DFT results

PBEsol+DMFT predicts that C12H12Cl4N2Ni in P-1 has a largest persistent d-electron local moment in the paramagnet of 1.518 μ_B and a largest equal-time local magnetic moment of any d shell of 1.612 μ_B. DFT (PBEsol) gives ordered In0.25Al0.75P in Amm2 ((100)-plane biaxial strain: -1%) a distance from phosphorus to the furthest atom in its first coordination sphere of 2.498 Å and a lattice strain perpendicular to the (100) planes of 0.710 %. DFT (PBEsol) gives TiVGe2Si2 in F222 an average DOS within approximately ±0.2 eV of the Fermi level of 0.360 states/eV per atom, a G_Hill of 116.5 GPa, a VRH Young's modulus of 278.4 GPa, a Hill-averaged Poisson ratio of 0.195, an isotropic aggregate VP of 7.185 km s⁻¹ and a transverse sound velocity vt of the polycrystalline aggregate of 4.422 km s⁻¹. DFT (r2SCAN) gives MgGa6Al in P4/mmm (pressure: 7.5 GPa) a volumetric mass density of 6.152 g cm⁻³ and a (V − V0)/V0 of -9.191 %. PBEsol+DMFT predicts that NiPdSe2 in Pnnm has a largest persistent d-electron local moment in the paramagnet of 0.138 μ_B, a largest equal-time local magnetic moment of any d shell of 1.047 μ_B and a quasiparticle mass enhancement 1/Z of 1.270. HSE06+D3 gives C18H22Al2O4Se2 in P-1 (pressure: 1 GPa) a distance from selenium to the furthest atom in its first coordination sphere of 1.907 Å and a (V − V0)/V0 of -8.265 %. DFT (r2SCAN) gives Pr2O2Se in P-3m1 (on the lattice of Pr2O2S) (remark: doubtful: the cell isn't fully relaxed) a calculated bandgap of 0.0 eV. DFT (r2SCAN) predicts that KCuC2 in P4/mmm has a cell volume per atom of 22 Å^3/atom. Experiment gives KCuC2 (P42/mmc) a volume of 22.92 Å³/atom (diffraction). vdW-DF-C09 predicts that CdI2-type hafnium(IV) sulfide (+2% strain applied along the [0001] axis) has a calculated bandgap of 0.8 eV. In the lab, unstrained HfS2 (1T octahedral layered, P-3m1) shows a band gap of 1.96 eV. DFT (PBEsol) predicts that RbIrS2 in P63/mmc has a C13 of 43.29 GPa, a C33 of 91.88 GPa, a C44 of 36.06 GPa, a Hill-averaged Poisson ratio of 0.266, an isotropic aggregate VP of 4.391 km s⁻¹ and a transverse sound velocity vt of the polycrystalline aggregate of 2.480 km s⁻¹. DFT (r2SCAN) predicts that Pt2Cu3Au3 in Pm (Pm order with 43% unlike pairs) has a volumetric mass density of 16.34 g cm⁻³, an average nearest-neighbor distance of 2.637 Å, a cell length a of 4.801 Å, a cell length b of 2.789 Å, a lattice parameter c of 9.043 Å and a conventional unit cell angle β of 100.5 deg. r²SCAN+D3(BJ) gives ordered NbS0.5Se0.5Te in P3m1 (ordering with P3m1 symmetry, 27% of pairs unlike) a cell volume per atom of 24 Å^3/atom.